First-principles data

At the PBE level, orthorhombic ordered Hf0.25Zr0.5Ti0.25N [#65] shows a lattice constant a of 6.369 angstrom, a b-axis length of 9.017 angstrom, a lattice parameter c of 3.195 angstrom, a density of 8.412 g/cc and an average nearest-neighbor distance of 2.249 angstrom. At the PBEsol level, tetragonal HfVN2 [#123] (remark: without LO-TO splitting) shows a top zone-centre optical mode of 577 cm^-1. In the lab, unstrained RuSe2 (Pa-3) shows an optical gap of 1.0 eV (298 K). According to PBE, orthorhombic RuSe2 (ruthenium diselenide) [#58] (-1.6% uniaxial strain along [010]) has a calculated VBM–CBM gap of 0.6 eV. According to PBE, TaMoN2 [P-6m2] has a cell volume per atom of 10 Å³/atom. According to GFN1-xTB (tight binding), rhombohedral ZrSi5N8 [#166] has a directionally averaged hole effective mass (harmonic mean) of 0.986 mₑ, a Voigt–Reuss–Hill shear modulus of 148.4 GPa, a Young's modulus (Voigt–Reuss–Hill average) of 365.6 GPa, a second-order elastic constant C11 of 426.5 GPa and a second-order elastic constant C12 of 98.67 GPa. According to rigid-ion Morse (force field), ilmenite-type ZnSnO3 [R-3] (+3% biaxial strain in the (0001) plane) has a cell volume per atom of 12 Å³/atom. According to PET-OMat-S (machine-learned potential), tetragonal Nb2WMo2 [#139] has a cell volume per atom of 17 Å³/atom. Experimentally, unstrained SiC (3C (zinc blende), F-43m) has a highest zone-centre phonon of 797.5 cm⁻¹ (292 K, FTIR reflectance). At the PBE level, wurtzite silicon carbide (+0.5% uniaxial strain along [0001]) (remark: without LO-TO splitting) shows a top zone-centre optical mode of 808 cm^-1. According to PBEsol, rhombohedral Pb2Si3CGe4 [#160] has a calculated VBM–CBM gap of 0.0 eV. Measurements on unstrained TaNO (P21/c) find a volume of 10.76 Å³/atom (diffraction). According to r2SCAN, beta-TaNO [#14] (-3.6% uniaxial strain along [001]) has a cell volume per atom of 10 Å³/atom. According to PBEsol, Ge2SiN4 [I-42d] (-1% biaxial strain in the (001) plane) has an elastic strain energy of 1.919 meV/atom and an average in-plane stress (tensile positive) of -2.769 GPa. At the PBEsol level, Sr2ZrSnO6 [I4/m] (-2% biaxial strain in the (110) plane) shows a calculated minimum vertical band gap of 4.410 eV. According to PBE, trigonal ordered Ga0.5Al0.5N [#156] has a calculated VBM–CBM gap of 2.7 eV. At the PET-OMat-S (machine-learned potential) level, hexagonal Pd3Ni3GeSi2 [#174] (+1.6% biaxial strain in the (0001) plane) shows a cell volume per atom of 13 Å³/atom. At the MACE-MPA-0 (machine-learned potential) level, monoclinic Ag3Zn3Sn2 [#6] shows a frequency of the lowest Γ-point optical mode (negative values denote imaginary frequencies) of 35.02 cm^-1. In the lab, unstrained NiSi2 (Fm-3m) shows a volume of 13.17 Å³/atom (diffraction). At the GFN1-xTB (tight binding) level, fluorite-type nickel disilicide (+1% biaxial strain in the (110) plane) shows a cell volume per atom of 15 Å³/atom.